orthorhombic ZnSb (Pbca): theory against experiment

### Young's modulus
| source | value | notes |
|---|---|---|
| lab | 80.6 GPa | single crystal, 300 K, Hill average of ultrasonic elastic constants |
| AM05 | 78.8 GPa | calculated |
| r2SCANh | 90.9 GPa | calculated |
| r2SCAN+D3 | 90.4 GPa | calculated |
| DFT-LDA | 88 GPa | calculated |
| GGA-PBE | 70.9 GPa | calculated |
| r²SCAN | 87 GPa | calculated |
| B3LYP | 72.1 GPa | calculated |
| revPBE+D3 | 78.5 GPa | calculated |
| HSE | 84.1 GPa | calculated |
| HSEsol | 91.4 GPa | calculated |
| r2SCAN+D4 | 89.3 GPa | calculated |
| vdW-DF-cx | 77.4 GPa | calculated |
| GGA-PBEsol | 80.1 GPa | calculated |
| PBE0 | 86.4 GPa | calculated |

### Electron mass
| source | value | notes |
|---|---|---|
| lab | 0.15 m_e | 300 K |
| r²SCAN | 0.16 m_e | calculated |
| r2SCAN+rVV10 | 0.072 m_e | calculated |

### Poisson's ratio
| source | value | notes |
|---|---|---|
| lab | 0.253 | single crystal, 300 K, Hill average of ultrasonic elastic constants |
| r2SCANh | 0.233 | calculated |
| vdW-DF-cx | 0.267 | calculated |
| r2SCAN+D4 | 0.242 | calculated |
| GGA-PBE | 0.251 | calculated |
| r2SCAN+D3 | 0.244 | calculated |
| r2SCAN0 | 0.231 | calculated |
| HSE | 0.238 | calculated |
| r²SCAN | 0.24 | calculated |
| GGA-PBEsol | 0.264 | calculated |
| PBE0 | 0.237 | calculated |
| BEEF-vdW | 0.238 | calculated |
| SCAN | 0.251 | calculated |
| B3LYP | 0.223 | calculated |
| DFT-LDA | 0.263 | calculated |